Calculations on Bi2CdS4 [I-42d, #122] (under an applied pressure of 2 GPa) with PET-OMat-S (machine-learned potential) yield a volume per atom of 26 Å³ per atom.

With PBEsol, we obtain for InP [I4/mcm] a volume per atom of 20 Å³ per atom. Measurements on InP (F-43m) find a volume of 25.27 Å³/atom (diffraction).